First-principles data

Hg4SSeTe2 (No. 156) was studied in PET-OMAD-S (machine-learned potential), where its bulk modulus equals 45 GPa.
Within WC, rock-salt titanium carbide (No. 225) is found to have an elastic constant C44 of 177.6 GPa, a Poisson's ratio (Hill average) of 0.211, a longitudinal speed of sound in a polycrystal of 10.25 km/s, a transverse speed of sound in a polycrystal of 6.201 km/s and an elastic Debye temperature of 947.6 K. In the lab, it shows a C44 of 175 GPa (cubic, single crystal, 298 K), a Poisson's ratio of 0.19, a longitudinal speed of sound of 10.03 km/s (298 K), a transverse speed of sound of 6.1 km/s (ceramic, 96% dense, pulse-echo ultrasonic) and a Debye temperature of 845 K (calorimetric, per gram-atom of alloy, low-temperature heat capacity).
Within PBE, BaSrZr2O6 (No. 38) (under biaxial strain of +3% in the (010) plane) is found to have a mean in-plane stress, positive in tension of 7.048 GPa.
Within PBEsol, NiAl7 (No. 187) (under biaxial strain of +2.25% in the (0001) plane) is found to have a lattice constant a of 2.894 Å, a lattice constant c of 17.34 Å, a density of 3.269 g/cm³, a mean distance to the nearest neighbour of 2.690 Å, a shortest distance from Al to its first shell of neighbours of 2.444 Å and a longest distance from Al to its first shell of neighbours of 2.894 Å.
A15 Mo3Os (under biaxial strain of -1.2% in the (001) plane) was studied in PBEsol, where its density equals 13.36 g/cm³, its mean distance to the nearest neighbour equals 2.525 Å, its shortest distance from Os to its first shell of neighbours equals 2.730 Å, its longest distance from Os to its first shell of neighbours equals 2.775 Å and its strain normal to the (001) plane equals 0.874 %. In experiments on unstrained Mo3Os (Pm-3n), the density is 13.1 g/cm³ (approximate).
Pb3SnTi2O9 (No. 123) was studied in PBE, where its energy of formation equals -1.87 eV per atom.
Within PBEsol, Nb6ZnSn (No. 200) (remark: doubtful: it includes the strain energy of another functional's geometry) is found to have an energy of formation of -0.07 eV per atom.
Within PBEsol, InAl4Sb5 (R3m) is found to have a volume of 30.3 Å³ per atom.
Within PBE, Cs2AuInI6 (No. 123) is found to have a density of states within about 0.2 eV of the Fermi level of 0.119 states/eV per atom.
Sn2GeSiO8 (No. 5) was studied in MACE-MPA-0+D3(BJ) (machine-learned potential), where its volume equals 16.2 Å³ per atom.
SnSi5C4Ge2 (No. 156) (under uniaxial strain of +2.4% in the [1-100] direction) was studied in GFN1-xTB (tight binding), where its density of states within about 0.4 eV of the Fermi level equals 0.108 states/eV per atom, its energy relative to the unstrained cell equals 4.521 meV/atom and its uniaxial stress, positive in tension equals 4.084 GPa.
Ni8GeSi7 (No. 6) ((100) in-plane biaxial strain of +3%, no out-of-plane cell relaxation) was studied in SevenNet-0 (machine-learned potential), where its energy relative to the unstrained cell equals 19.60 meV/atom and its mean in-plane stress, positive in tension equals 7.809 GPa.
Within PET-OMAD-S (machine-learned potential), ZrTi6N7 (No. 166) (at a pressure of 20 GPa) is found to have a volume of 9.0 Å³ per atom.
Within LDA, AgTlAsCl (P3m1) (at 2 GPa) is found to have a volume of 26.6 Å³ per atom.
PbCdSeTe (No. 160) (under uniaxial strain of +0.8% in the [0001] direction) was studied in revTPSS, where its energy relative to the unstrained cell equals 0.229 meV/atom and its uniaxial stress, positive in tension equals 0.336 GPa.
Within SevenNet-0 (machine-learned potential), ZrSiC2 (P3m1) is found to have a bulk modulus of 183 GPa.
Within PBEsol, Pb2SnTiO6 (No. 225) is found to have a hole mass (harmonic mean over directions) of 0.526 m_e, a shear modulus (Hill average) of 50.14 GPa, a Young's modulus (Hill average) of 137.4 GPa and an energy relative to the P4mm structure of 15.83 meV/atom.
Within PBE, NiCoIn (No. 194) is found to have a net moment of 0.33 μB per atom.
CsCl-type rubidium bromide (No. 221) was studied in PBE, where its density equals 3.712 g/cm³, its mean distance to the nearest neighbour equals 3.635 Å, its lattice constant a equals 4.198 Å and its mean distance from the Rb site to its 8 nearest neighbours equals 3.635 Å. In experiments on RbBr (face-centred cubic, Fm-3m), the density is 3.35 g/cm³.
Within LDA, a 2D sheet of thallium bromide (+0.8% in-plane biaxial strain) (remark: without LO-TO splitting) is found to have a top optical phonon of 121 cm⁻¹.
Within PET-OMAD-S (machine-learned potential), SnWS4 (No. 74) ((001) in-plane biaxial strain of +1.5%, no out-of-plane cell relaxation) is found to have an energy relative to the unstrained cell of 2.701 meV/atom and a mean in-plane stress, positive in tension of 1.298 GPa.
Within PBEsol, Ag3Cu3Sn2 (No. 25) (at a pressure of 10 GPa) is found to have a density of states within about 0.2 eV of the Fermi level of 0.257 states/eV per atom.
MoNbN (No. 156) (at the lattice parameters of TaNbN) was studied in PBEsol, where its mean distance to the nearest neighbour equals 2.134 Å and its mean distance from the Mo site to its 3 nearest neighbours equals 2.116 Å.
Within LDA, Mg2Co3Cu3C2 (P-4m2) (at 7.5 GPa) is found to have a density of states within about 0.2 eV of the Fermi level of 0.571 states/eV per atom.
ω-tungsten diboride (under biaxial strain of +1% in the (10-10) plane) was studied in LDA, where its density of states within about 0.4 eV of the Fermi level equals 0.292 states/eV per atom.
Within LDA, GeSi2 (No. 12) (under uniaxial strain of +3.6% in the [100] direction) (remark: without LO-TO splitting) is found to have a top optical phonon of 486 cm⁻¹.
V2H (I41/amd) (-2% biaxial strain in the (100) plane) was studied in PET-MAD-S 1.6 (machine-learned potential), where its volume equals 9.3 Å³ per atom.
Within PBE, wurtzite SiGe (P63mc) is found to have a volume of 22.1 Å³ per atom.
Within PBE, Rb2ClBr (P4/mmm) (+3% biaxial strain in the (001) plane) is found to have a lowest optical phonon at the zone centre (negative if imaginary) of 28.50 cm⁻¹, a mean electronic relative permittivity of 2.635, a long-wavelength refractive index (mean over directions) of 1.623 and a birefringence (extraordinary less ordinary index) of -0.009.
Within PET-OMat-S (machine-learned potential), cubic cesium lead chloride (No. 221) is found to have a volume of 37.7 Å³ per atom. Experiment gives CsPbCl3 (Pm-3m) a volume of 35.22 Å³/atom (diffraction).
CdHg5Sb4 (No. 111) was studied in BLYP (remark: doubtful: it includes the strain energy of another functional's geometry), where its energy of formation equals 0.23 eV per atom.
Within PBEsol, W5MoN6 (No. 156) ([0001]–[1-100] shear strain: +3.38%) is found to have a mean distance to the nearest neighbour of 1.986 Å, a shortest distance from N to its first shell of neighbours of 1.974 Å and a longest distance from N to its first shell of neighbours of 2.083 Å.